Simulation summary

We ran DFT (PBEsol) on Ta₅ZrC₃Si₃ (space group Cm) and found that its mean bond length between the Zr site and its 2 nearest neighbours is 2.220 Å.
We ran r2SCAN meta-GGA on a nanosheet of SnHfS₂Se₂ and found that its ionization potential is 6.26 eV.
We ran r2SCAN meta-GGA on Mg₃Cd₃Zn₂O₈ (space group Pmm2) and found that its E_form is -1.94 eV atom⁻¹.
We ran SevenNet-0 (machine-learned potential) on Al₃P₂As (space group P3m1) (remark: without LO-TO splitting) and found that its highest optical phonon frequency at Γ is 406 cm⁻¹.
We ran DFT (PBE) on LuAuGe (space group P6₃mc) (constrained to the ScAuGe lattice) (remark: doubtful) and found that its density of states N(E) averaged over approximately EF ± 0.2 eV is 0.151 states/eV per atom.
When TiNb₃ (space group P2/m) is calculated with MACE-MPA-0 (machine-learned potential), the isotropic shear modulus μ (Hill approximation) is 16.46 GPa, the E_VRH is 47.49 GPa, the Poisson's ratio (Voigt–Reuss–Hill average) is 0.442, the longitudinal wave velocity of the polycrystalline aggregate is 4.584 km/s, the polycrystalline transverse sound velocity is 1.477 km/s and the elastic Debye temperature θD is 191.1 K. Measurements on Ti0.25Nb0.75 (alloy, Im-3m) find a Young's modulus of 104 GPa (298 K, dynamic impact) and a Debye temperature of 265 K (calorimetric, low-temperature specific heat).
When WSi₃C₄ (space group P3m1) is calculated with PET-MAD-S 1.6 (machine-learned potential), the atomic volume is 10.9 Å³/atom.
When HfSiC₂ (space group P6₃mc) (biaxial ε∥ = +0.5%, (101̄0) plane) is calculated with DFT (PBEsol), the atomic volume is 13.1 Å³/atom.
When brucite (MgH₂O₂) ([0001], [11̄00] shear strain component = +2.25%) is calculated with PBE+D3(BJ), the lowest optical-branch frequency at the BZ center (negative for an imaginary mode) is 282.4 cm⁻¹.
When half-Heusler NbCoSb is calculated with vdW-DF2, the average electron speed at the Fermi level is 1.667 10⁵ m/s.
We ran MS2 on SnTe (space group Pm-3m) and found that its computed bandgap energy is 0.00 eV. Measurements on SnTe (rock salt) find a band gap of 0.18 eV (300 K, direct).
We ran SCAN on Hf₂AgCd (space group P4mm) and found that its atomic volume is 19.9 Å³/atom.
When GeSi₅ (space group I4̄m2) (pressure: 1 GPa) is calculated with DFT (PBEsol), the atomic volume is 20.2 Å³/atom.
We ran GFN1-xTB (tight binding) on TaSi4C3Ge2 (space group R3m) and found that its density of states N(E) averaged over approximately EF ± 0.2 eV is 0.450 states/eV per atom.
When InGaS₂ (space group P6̄m2) is calculated with PBEsol+D3, the average electron effective mass is 0.15 m₀.
We ran revPBE on IrFeCoSi (space group F4̄3m) and found that its computed bandgap energy is 0.00 eV.
We ran MACE-MPA-0 (machine-learned potential) on NiRu (space group Pm3̄m) (pressure: 1.5 GPa) and found that its atomic volume is 12.4 Å³/atom.
We ran HSE06 hybrid DFT on WSSe (space group P3̄m1) and found that its computed direct band gap is 2.241 eV. Measurements on WSSe (alloy, P63/mmc) find an optical gap of 1.77 eV (1 layer, micro-photoluminescence peak).
We ran r2SCAN meta-GGA on TiSiN₂O (space group P2₁) and found that its a-axis length is 5.586 Å, its unit cell dimension b is 5.020 Å, its cell parameter along the c axis is 5.657 Å, its crystal density is 2.833 g cm⁻³, its mean nearest-neighbour distance is 1.710 Å and its lattice angle β of the conventional cell is 117.6 degrees.
We ran r2SCAN meta-GGA on MnCoNi (space group I4mm) and found that its net spin moment is 0.00 Bohr magnetons per atom.
When Ga₂PAs (space group Cm) is calculated with vdW-DF, the average electron effective mass is 0.06 m₀.
We ran DFT-LDA on In3AlGa2P6 (space group P31m) and found that its computed direct band gap is 0.973 eV.
When MgSiNSb (space group P3m1) (uniaxially strained by -1% along [0001]) is calculated with GW (G0W0@LDA), the computed direct band gap is 0.792 eV.
We ran r2SCAN meta-GGA on InAlGa2N3P (space group Pm) (-3% biaxial strain in the (001) plane, other dimensions held) and found that its strain energy Es is 29.56 meV/atom and its mean biaxial stress (tension positive) is -11.79 GPa.